DFT results

Compound; Space group; Case; observed; Theory; Result
monoclinic CuNiO₂; C2/m, #12; -; -; r2SCAN+U; magnetic moment per atom 0.0 μB/atom
cation-ordered wurtzite Zn₃WN₄; -; start: r²SCAN; band gap = 4.0 eV (powder, diffuse reflectance); GW (G₀W₀@r2SCAN); theoretical E_g 3.8 eV
tetragonal Al₂SnTe; I4̄2d, #122; -; -; HSEsol; magnetic moment per atom 0.0 μB/atom
(101)-oriented monoclinic BiGaSe₃ surface; P2₁/m, #11; -; -; r²SCAN; surface energy per unit area 0.1 J m-2
KInSe2; I-42d; -; KInSe2 (C2/c): band gap = 2.71 eV (film, UV/visible spectroscopy), optical gap = 2.71 eV (at an unstated temperature, from a Tauc plot of absorption, on a film); HSE06+D3; "theoretical minimum direct energy gap 2.26 eV; theoretical E_g^SOC 2.23 eV; D_calc 4.27 g/cm3; energy relative to competing phases 71 meV per atom"
rhombohedral Pb₄SnTeS₄; R3m, #160; -; -; r²SCAN; mean atomic volume 28 Å³/atom
LiAg2Cd; Pmmn; -; -; G₀W₀@r2SCAN; "G0W0 quasiparticle lifetime of electrons 2 eV above the Fermi level 10.3 fs; mean free path for inelastic scattering of 2 eV electrons at the G0W0 level 12.2 nm; mean free path for inelastic scattering of 5 eV electrons at the G0W0 level 2.98 nm; G0W0 quasiparticle lifetime of holes 2 eV below the Fermi level 7.8 fs; hole IMFP at 2 eV (G0W0) 8.3 nm"
Sr2Co(BO3)2; C2/m; -; -; a learned potential, harmonic, on a structure that the potential relaxed and DFT didn't; "lowest zone-center optical phonon frequency (MLIP, imaginary shown as negative) 114 cm⁻¹; MLIP highest zone-center phonon frequency without the non-analytical correction 1273 cm⁻¹; lowest cell-doubling zone-boundary phonon frequency (MLIP, imaginary modes shown as negative) 69 cm⁻¹; wavenumber of the largest imaginary mode from a machine-learned force field (written as negative, 0 if absent) 0 cm⁻¹; highest phonon frequency from a machine-learned interatomic potential 1386 cm⁻¹; average vibrational frequency calculated with a machine-learned force field 467 cm⁻¹"
kesterite Ag₂ZnGeS₄; I4̄, #82; -; -; HSEsol, of the electrons alone, at long wavelengths; "refractive index 2.456; birefringence δ 0.045"
monoclinic SbTeSe₄; P2/m, #10; -; -; the Boltzmann equation for a metal (r2SCAN, scaled by Ziman's formula, with PBEsol's spin-orbit correction); ρ_ph(77 K) from Ziman's formula (r2SCAN, with any SOC correction) 46.45 micro-ohm cm
(010)-oriented monoclinic SrPbO₂ surface; P2₁/c, #14; -; -; r²SCAN; surface energy per unit area 0.4 J m-2
rhombohedral Pt₂Te₃; R3̄m, #166; -; -; r2SCAN+rVV10; "spin polarization P of the electric current (P < 0 for minority spin) 0.00 %; RMS Fermi velocity v_F,rms 6.79 10⁵ m/s; ω_p,min over all directions 2.33 eV; resistivity × mean free path (ρλ) 27.0 10⁻¹⁶ Ω m²; ρλ figure of merit along the optimum axis 21.0 10⁻¹⁶ Ω m²; worst-axis ρλ product 63.0 10⁻¹⁶ Ω m²"
cubic Pb₄Os₆O₁₉; I23, #197; -; -; r²SCAN; "spectral width of the hyperbolic region 0.00 eV; chroma √(a*² + b*²) 9; color coordinate L* 61; a* 8; b* component in CIE L*a*b* color space 4; smallest principal plasma frequency ħω_p 0.49 eV"
rhombohedral Zr₃TiN₄; R3̄m, #166; -; -; PBEsol; "ω_log 32.0 meV; defect-free London length λ_L 36 nm; intrinsic coherence length ξ_0 74 nm; superconducting gap anisotropy on the Fermi surface 33 %; product λ⟨ω²⟩ of EPC constant and mean square phonon frequency 1128 meV²"
double perovskite Ba2MnMoO6; Fm-3m; (110) surface; -; r2SCAN+U; surface energy per unit area 0.9 J m-2
cubic Mg₃Ru₂; P4₁32, #213; -; -; r²SCAN; "G-modulus 55 GPa; Young's modulus E 143 GPa"